Simulation summary

Formula, Symmetry, System, Functional, Remark, Result, measured
Mo1 Ni4 V1, Pmmm, periodic 1/1 multilayer, HSE12s, -, average volume per atom 11.3 A^3/atom, -
inverse Heusler Mn2CoSi, F-43m, -, PBEsol+DMFT, -, calculated Eg 0.00 eV, -
NbIr3, P63/mmc, -, mBEEF, -, average volume per atom 14.3 A^3/atom, NbIr3 (Pm-3m): volume = 14.75 Å³/atom (diffraction)
Au3 In1 Pd1, P3m1, -, DFT-HSE06, doubtful: it includes the strain energy of another functional's geometry, heat of formation -0.13 eV per atom, -
GaSe, -, "sheet, two layers, parallel, Se over a deeper Se", MVS, -, electron affinity χ 3.36 eV, -
Fe1 Ru1 Si4, Pmma, periodic 2/2 multilayer, DFT-r2SCAN, -, average volume per atom 13.3 A^3/atom, -
H1 Se2 V1, -, "freestanding sheet, bilayer, 0° twist, Se atop Se", HISS, -, calculated minimum direct band gap 2.760 eV, -
As1 Cd1 P1 Si1, I212121, periodic 1/1 multilayer, LMBJ, -, calculated Eg 1.90 eV, -
Fe1 O6 Ru1 Sr2, Fm-3m, -, PBEsol+U, -, average volume per atom 12.0 A^3/atom, -
Ba1 H2 Mg2 P2 Sr1, P3m1, periodic 2/2 multilayer, DFT-HSE06, -, hole conductivity effective mass (directional harmonic mean) 0.654 m₀, -
Cr1 Ge1 O2, R-3m, -, BEEF-vdW, doubtful: it includes the strain energy of another functional's geometry, heat of formation -1.48 eV per atom, -
Bi1 I1 Se1, P63mc, -, PET-OMat-S+D3(BJ) (machine-learned potential), -, average volume per atom 33.7 A^3/atom, "Bi1 I1 Se1 (Pnma): volume = 32.34 Å³/atom (293 K, diffraction)"
Nd2CdHg, P4/mmm, 1 + 1 superlattice, DFT-PBEsol, -, maximum site-projected spin moment 3.251 μ_B; electronic density of states near the Fermi level (within about 0.4 eV) 3.391 states/eV per atom; spin polarization near EF 81.43 %, -
C1 Cd1 Hf2, Cmcm, -, DFT-r2SCAN, -, heat of formation -0.70 eV per atom, -
Co1 Rh1 Si1 Ti1, Cmme, periodic 1/1 multilayer, v2-sregTM, -, electronic density of states near the Fermi level (within about 0.4 eV) 0.503 states/eV per atom; spin polarization near EF 19.84 %; maximum site-projected spin moment 0.298 μ_B, -
Mo1 Pt2, I4/mmm, -, HSE03, -, average volume per atom 15.0 A^3/atom, Mo1 Pt2 (Immm): volume = 15.06 Å³/atom (diffraction)